DFT results

PBEsol gives Cu2FeSnSe4 (space group I-42m) (remark: not the ground state) a volume per atom of 22.2 A^3/atom.
PBEsol predicts that InSc₂N₃ (space group No. 12) (-1.5% uniaxial strain parallel to [001]) has a volume per atom of 11.6 A^3/atom.
PBEsol gives Ta2Si (space group I4/mcm) a volume per atom of 15.9 A^3/atom.
rSCAN predicts that AlGaAsSb (space group No. 156) (under biaxial strain of -1% in the (0001) plane) has a volume per atom of 25.7 A^3/atom.
PBE predicts that WAl4 (space group Cm) (-0.5% biaxial strain in the (010) plane) has a volume per atom of 16.1 A^3/atom.
Experiment gives LaAlO3 (Pm-3m) a volume of 11.08 Å³/atom (diffraction). PET-OMAD-S+D3(BJ) (machine-learned potential) gives LaAlO₃ (LAO) (space group No. 74) a volume per atom of 10.7 A^3/atom.
PW91 gives Pb₈CdAu (space group No. 21) a volume per atom of 30.9 A^3/atom.
PBEsol predicts that LiNaI₂O₆ (space group No. 7) has a volume per atom of 16.8 A^3/atom.
MACE-MPA-0 (machine-learned potential) predicts that TiZr₃O₈ (space group No. 115) (at 6 GPa) has a volume per atom of 11.0 A^3/atom.
r2SCAN predicts that AlIn₂As₂Sb (space group No. 156) (at 3 GPa) has a volume per atom of 27.4 A^3/atom.
PET-OMat-S (machine-learned potential) gives Bi₂NdLa (space group No. 166) (under biaxial strain of -1.5% in the (0001) plane) a volume per atom of 35.3 A^3/atom.
optB88-vdW predicts that W2SSe3 (space group P2/m) (-1% biaxial strain in the (001) plane) has a volume per atom of 20.4 A^3/atom.
MACE-MPA-0 (machine-learned potential) gives GaAlO₃ (space group No. 155) a volume per atom of 9.3 A^3/atom.
PBE gives Ti₂NbHfO₈ (space group No. 8) (under biaxial strain of +1.5% in the (001) plane) a volume per atom of 13.6 A^3/atom.
PET-OMat-S (machine-learned potential) predicts that CdPdMn₂Sb₂ (space group No. 160) (remark: not the ground state) has a volume per atom of 22.7 A^3/atom.
MACE-MPA-0 (machine-learned potential) predicts that LaTiAl2O6 (space group Imm2) has a volume per atom of 10.3 A^3/atom.
rigid-ion Morse (force field) predicts that Ti₃ZrO₈ (space group No. 115) (under biaxial strain of +2.4% in the (001) plane) has a volume per atom of 12.5 A^3/atom.
Experiment gives CuInO2 (R-3m) a volume of 13.60 Å³/atom (diffraction). AM05 gives CuInO₂ (copper indium oxide) (space group No. 156) a volume per atom of 13.7 A^3/atom.
MACE-MPA-0 (machine-learned potential) predicts that Ni₅Fe₂Mn (space group No. 21) (under biaxial strain of +3% in the (001) plane) has a volume per atom of 12.0 A^3/atom.
PBEsol gives In₄Ag₃Au (space group No. 156) (+2.4% uniaxial strain parallel to [0001]) a volume per atom of 20.3 A^3/atom.
When CO2 (Pa-3) is measured, the volume is 14.82 Å³/atom (150 K, diffraction). PBEsol gives CO₂ (carbon dioxide) (space group No. 56) a volume per atom of 8.0 A^3/atom.
GFN1-xTB (tight binding) predicts that Sn₂Si₃Ge₅ (space group No. 160) (-1.5% uniaxial strain parallel to [0001]) has a volume per atom of 24.7 A^3/atom.
PET-OMAD-S (machine-learned potential) predicts that PbSi₉ (space group No. 5) has a volume per atom of 16.6 A^3/atom.
PBEsol predicts that GaSc₂N₃ (space group No. 71) (+2.4% uniaxial strain parallel to [100]) has a volume per atom of 10.8 A^3/atom.
PBE gives CsCrP2Se7 (space group C2) (at 2 GPa) a volume per atom of 27.7 A^3/atom.
CHGNet 0.3.0 (machine-learned potential) gives Ga2Al3As5 (space group I-4m2) (at 6 GPa) a volume per atom of 21.6 A^3/atom.
PBE predicts that Zn₃MgO₄ (space group No. 156) has a volume per atom of 12.3 A^3/atom.
In experiments on CdS (P63mc), the volume is 25.12 Å³/atom (diffraction). PBE predicts that hexagonal cadmium sulphide has a volume per atom of 26.2 A^3/atom.
PET-OMat-S (machine-learned potential) gives Ni₄CoSi₁₀ (space group No. 71) (under biaxial strain of +2.4% in the (001) plane) a volume per atom of 13.5 A^3/atom.
PBEsol+D3 gives CdZnTe2 (space group P3m1) (+0.75% biaxial strain in the (0001) plane) a volume per atom of 30.2 A^3/atom.
PET-OMat-S (machine-learned potential) gives NiCoO₂ (space group No. 10) (under biaxial strain of +2.4% in the (100) plane) a volume per atom of 9.9 A^3/atom.
PBEsol gives FeSb (space group Cmcm) (-0.8% biaxial strain in the (001) plane) a volume per atom of 16.6 A^3/atom.